GaS (#58) was studied in r2SCAN, where its volume equals 22.8 Å³/atom. In experiments on GaS (P63/mmc), the volume is 21.57 Å³/atom (diffraction).
Within r2SCAN+rVV10, MgGa2Te4 (#82) is found to have a density of 4.99 g/cm³, an energy above competing phases of -5 meV/atom and a cohesive energy of 3.11 eV/atom.
Within r2SCAN+rVV10, ScTi2Sn (Cmcm) is found to have an elongation of the equilibrium shape of 1, a flatness of the equilibrium shape of 1.66, a share of the equilibrium shape on its main form of face of 40 %, a mean surface energy of the equilibrium shape of 1.52 J/m², a formation energy of a 5 nm particle of -0.198 eV per atom and a sphericity of the equilibrium shape of 0.88.
Within r2SCAN+rVV10, Cd3BeSe4 (#121) is found to have a shear modulus of 21 GPa and a Young's modulus of 56 GPa.
SrCuSeF (#129) was studied in r2SCAN, where its net moment equals 0.00 μB/atom.
Ag7Al3 (#12) was studied in r2SCAN, where its shear modulus equals 30 GPa and its Young's modulus equals 81 GPa.
Within r2SCAN, CrHf7Zr8O32 (#121) is found to have a density of 7.97 g/cm³, an energy above competing phases of 53 meV/atom and a cohesive energy of 7.46 eV/atom.
Within r2SCAN+U, RbVO3 (Pbcm) is found to have a calculated least direct gap of 3.52 eV. Experimentally, it has a band gap of 3.1 eV (powder, 295 K, diffuse reflectance).
Cu3Au-type La3In was studied in r2SCAN+rVV10 (remark: the magnetic order is undecided), where its largest atomic moment equals 0.14 μB, its magnetisation equals 0.06 T, its size of the spin polarisation at Fermi level equals 15 % and its lead of parallel spins over the best other order equals 1 meV per magnetic atom.
Within r2SCAN, AuZr23N12 (#25) (spin polarisation off) is found to have a density of 7.03 g/cm³, a cohesive energy of 6.62 eV/atom and a states at Fermi level of 0.401 per eV per atom.
ScCu4Al(2 2 1) surface (#65) was studied in r2SCAN, where its work function equals 4.11 eV.
La2Cu2O5(1 1 0) surface (#55) was studied in r2SCAN (remark: on (110), next to Cu and O), where its barrier to splitting gaseous H2 in r2SCAN equals 0.25 eV, its barrier to splitting adsorbed H2 in r2SCAN equals 0.37 eV, its transition-state energy for splitting H2 in r2SCAN equals 0.25 eV and its energy of H2's fragments side by side in r2SCAN equals -0.46 eV.